First-principles data

compound  symmetry  system  observed  method  remark  result
MgGe3O7  C2  -  -  r2SCAN meta-GGA  -  a-axis length 6.550 angstrom; length of lattice vector b 8.088 angstrom; c-axis lattice parameter 4.738 angstrom; density 4.817 g/cm^3; average nearest-neighbor distance ⟨d_NN⟩ 1.778 angstrom; conventional unit cell angle β 103.4 degrees
NbTaAsP  Imm2  (001) in-plane biaxial strain of +0.75%  -  r2SCAN meta-GGA  -  average Fermi velocity 3.606 10⁵ m/s; strain-induced change in total energy 2.009 meV atom⁻¹; mean in-plane normal stress in the tension-positive convention 2.687 GPa
Fe2Pt3Ni3  P4mm  -  -  DFT (PBE)  -  magnetic moment per atom 1.17 μB/atom
Al2YLuO6  Imm2  -  -  AM05  -  hole eff. mass (directional harmonic avg.) 0.989 m_e
Zn2SrSb2  P-3m1  -  volume = 27.06 Å³/atom (diffraction)  RPBE  -  average volume per atom 29.4 Å³ per atom
Al4PAs2Sb  I-42m  -  -  PET-OMAD-S (machine-learned potential)  -  enthalpy of formation -0.37 eV/atom
AlGa3As4  Amm2  2 GPa  -  DFT (PBE)  -  average volume per atom 23.2 Å³ per atom
Al2Ba  Fd-3m  -  -  PET-OMat-S (machine-learned potential)  -  average volume per atom 26.0 Å³ per atom
Bi2SnPb  R3m  -  -  PBE+D3(BJ)+SOC  doubtful: it includes the strain energy of another functional's geometry  enthalpy of formation 0.11 eV/atom
Zr2Y2O7 pyrochlore  -  -  -  r2SCAN meta-GGA  -  a-axis length 10.49 angstrom; density 5.431 g/cm^3; average nearest-neighbor distance ⟨d_NN⟩ 2.134 angstrom; shortest bond length from O to its first coordination sphere 2.082 angstrom; longest O–X distance (X = first-shell neighbor) 2.272 angstrom
TlI  -  two-dimensional structure, isotropic in-plane strain of +6%  -  r2SCAN+rVV10  without LO-TO splitting  top zone-centre optical mode 100 1/cm
MnFePd6  P4/mmm  -  -  DFT (PBE)  -  average volume per atom 14.9 Å³ per atom